formula, symmetry, system, method, remark, "computed direct gap E_g,dir [eV]", measured
GeSiC2, R3m, at the lattice parameters of SnSiC2, PBE, -, 2.687, -
Mg2AsI, R3m, at the lattice parameters of Mg2AsBr, HSE06, -, 1.757, -
MgCd4S3Se2, Cm, at the lattice parameters of MgPb4S3Se2, PBE0@PBE, -, 2.382, -
InB3P4, P-43m, -, PBEsol0, -, 1.257, -
monoclinic InSe, -, -, HSE06@PBE, -, 1.857, "InSe (rhombohedral, R3m): smallest direct gap 1.35 eV"
Cd4SSe2Te, P3m1, "+1.5% biaxial strain in the (0001) plane, other dimensions held", PW91, doubtful: the gap is so narrow that the bands may be crossed or inverted, 0.031, -
Cd5SSe2Te2, R3m, "-4.5% biaxial strain in the (0001) plane, other dimensions held", PBE, doubtful: the gap is so narrow that the bands may be crossed or inverted, 0.020, -
HfTiO4, I4_1/amd, at the lattice parameters of HfSiO4, PBE0, -, 6.514, -
GeS, R3m, -1.5% biaxial strain in the (0001) plane, AM05, -, 0.333, "unstrained GeS (Pnma): smallest direct gap 1.7 eV (single crystal, 20 K, photoreflectance)"
BaC2, I4/mmm, at the lattice parameters of SrC2, PBE, -, 1.690, -
Sc2Hg3Sb4, P-43m, at 1 GPa, PBE, -, 0.662, -
YGaO3, R-3c, at the lattice parameters of YAlO3, WC, -, 4.831, -